Pr3Si2S8Br (C2/c): theory against experiment

Density: lab: 4.168 g/cm³ (single crystal, X-ray density) | calculated: r2SCAN 4.02 g/cm³; r²SCAN+rVV10 4.1 g/cm³
Volume: lab: 23.20 Å³/atom (diffraction) | calculated: r2SCAN 23.98 Å³/atom; r²SCAN+rVV10 23.59 Å³/atom